Simulation summary

1. ThIr₃Si₂ in P6/mmm, no. 191, (20-21) surface plane: r2SCAN+rVV10 surface energy 2.1 J/m²
2. tetragonal Zr₂Cu: DFT-r2SCAN formation energy -0.1 eV per atom; vs expt.: formation enthalpy -32.85 kJ/mol, or -0.1135 eV/atom (high-temperature calorimetry)
3. PtP₂ in Pnnm, no. 58, (010) surface plane: DFT-r2SCAN surface energy 1.8 J/m²
4. InGe₂TaO₈ in C2/c, no. 15: DFT-HSE06 theoretical band gap 5.1 eV
5. NiPtO4 in P2/m: r2SCAN+rVV10 volume 11 Å³ per atom
6. MoPt2-type VPt₂, (112) surface plane: DFT-PBE work function 4.7 eV
7. 4H-SiC with aluminum and tin doping concentrations of 10^18.7 and 10^20 cm^-3, respectively, grown at 2175 °C, an anion share of 1 and a hydrogen pressure of 10^−1 bar: VASP (PBEsol) (remark: hydrogen from H2 or its compound with the anion, whichever gives it the lower chemical potential) log10 of the holes per cm³ 17.99, log10 of the compensating charge per cm³ 14.94, supersaturation 1.11 eV
8. Ba₃NiIr in R3m, no. 160, (0001) surface plane: r2SCAN+rVV10 surface energy 0.3 J/m²
9. Li₂PtCl₆ in P-31m, no. 162, (0001) surface plane: DD-RSH-CAM, with the vacuum from r2SCAN+rVV10 ionisation energy by DD-RSH-CAM 9.61 eV, electron affinity by DD-RSH-CAM 4.54 eV
10. LaPtSi in I41md, (112) surface: RPBE energy of N2's fragments side by side in RPBE -0.87 eV
11. Sr₂IrAu in Fm-3m, no. 225, (100) surface plane: DFT-PBE surface energy 0.6 J/m²
12. GaSe doped to 10^19 cm⁻³ with zinc and grown at 900 °C in 10^0 bar of hydrogen with the anion chemical potential a fraction 1 of the way from the anion-poor to the anion-rich limit: VASP (PBEsol with hybrid band edges) log10 of the holes per cm³ 16.38, log10 of the compensating charge per cm³ 18.24, supersaturation 0.346 eV
13. LaTi6Rh3 in Cmcm: DFT-r2SCAN density 6.83 g/cm³, cohesive energy 5.40 eV/atom, states at Fermi level 0.717 per eV per atom
14. LuAlCO in R-3m, no. 166: DFT-r2SCAN volume 13 Å³ per atom
15. CdCl₂ in I4₁/amd, no. 141, (101) surface plane, against: Si: HSE06, with the vacuum from r2SCAN+rVV10 ionisation energy by HSE06 8.79 eV, electron affinity by HSE06 4.36 eV
16. SrZrTeO₆ in P312, no. 149, (11-22) surface plane: r2SCAN+rVV10 surface energy 1.1 J/m²